Calculated properties

We ran PW91 on Ir2Hg2O7 (Fd-3m) and found that its calculated band gap is 0.0 eV. When InAl3N4 (Pm) (+3% biaxial strain in the (001) plane) is calculated with HSE06@PBE, the calculated band gap is 3.0 eV. We ran r²SCAN on A15 Cr3Ge (uniaxial strain ε = -3% along [110]) and found that its calculated band gap is 0.0 eV. Measurements on unstrained Cr3Ge (A15, Pm-3n) find a band gap of 0 eV (a metal, no gap). When K3SbS3 (R3c) is calculated with r²SCAN+D4, the calculated band gap is 2.9 eV. We ran r²SCAN on Sn3Ge5 (Pm) (at a pressure of 2 GPa) and found that its calculated band gap is 0.0 eV. We ran PBE on HfGeO4 (P-4m2) (keeping the HfTiO4 lattice) and found that its calculated band gap is 0.9 eV. We ran HSE06@PBE on rock-salt AgI ((001) in-plane biaxial strain of +0.8%) and found that its calculated band gap is 1.4 eV. In experiments on unstrained AgI (phase not stated), the band gap is 2.8 eV (298 K). We ran PBE on HfN (P63/mmc) (-0.8% uniaxial strain along [0001]) and found that its calculated band gap is 0.0 eV. In experiments on unstrained HfN (Fm-3m), the band gap is 0 eV (a metal, no gap). We ran HSE06@PBE on Ge2SbInSe5 (P3m1) and found that its calculated band gap is 0.9 eV. When Pb2TiSnO6 (P4mm) is calculated with HSEsol, the calculated band gap is 2.2 eV. We ran LDA on Pb2ZrTaO6 (Fm-3m) (keeping the Pb2TaTiO6 lattice) and found that its calculated band gap is 0.0 eV. When Ba2InTaO6 (P4/mmm) is calculated with LDA, the calculated band gap is 0.6 eV. When AgCuS (Cmcm) (-3.6% biaxial strain in the (010) plane, other dimensions held) is calculated with PBE, the calculated band gap is 0.0 eV. Experiment gives unstrained AgCuS (room-temperature orthorhombic (beta), Cmc21) a band gap of 0.9 eV (optical diffuse reflectance). We ran PBE+D3(BJ) on PbHgSeTe (P63mc) (+2.4% biaxial strain in the (0001) plane, other dimensions held) and found that its calculated band gap is 0.3 eV. We ran r²SCAN on Ge5SnN8 (Pm) ((100) in-plane biaxial strain of +0.5%) and found that its calculated band gap is 2.0 eV. When zinc-blende GaN (uniaxial strain ε = +1.5% along [111]) is calculated with GW (G0W0 from PBE), the calculated band gap is 2.6 eV. As measured, unstrained GaN (zinc blende, F-43m) has a band gap of 3.28 eV (direct).